Compound, Space group, System, Functional, Average volume per atom [Å³ per atom], observed
KAuSe, Cmcm, -, optB86b-vdW, 29.1, volume = 29.27 Å³/atom (diffraction)
Ir2ZnAl, I4/mmm, -, DFT-r2SCAN, 13.4, -
KTaO3, Pm-3m, -1.2% uniaxial strain along [001], DFT-r2SCAN, 12.6, "unstrained KTaO3 (Pm-3m): volume = 12.69 Å³/atom (298 K, diffraction)"
Ca4Ni, Pm-3m, -, DFT-PBEsol, 33.2, -
ZrNbPd2Ga2, Pm, -, DFT-HSE06, 16.2, -
Ta3NbC2Se4, Cm, -, r2SCAN+D3(BJ), 17.3, -
AlB2-type TaB2, -, uniaxially strained by -2% along [11-20], PET-MAD-S 1.6 (machine-learned potential), 9.0, unstrained TaB2 (P6/mmm): volume = 8.93 Å³/atom (diffraction)
Y2ZnAl, Imm2, -, vdW-DF3-opt1, 22.3, -